hexahydroborite (Ca[B(OH)4]2·2H2O): calculated and measured properties

Density
- measured: 1.88 g/cm³ (hexahydroborite)
- measured: 1.87 g/cm³ (hexahydroborite, measured specific gravity)
- calculated, r2SCAN+rVV10: 2 g/cm³
- calculated, derived from the RPA on the volume (on r2SCAN's orbitals): 1.898 g/cm³

Volume
- measured: 8.27 Å³/atom (diffraction)
- calculated, the RPA on the volume (on r2SCAN's orbitals): 8.18 Å³/atom
- calculated, r2SCAN+rVV10: 7.78 Å³/atom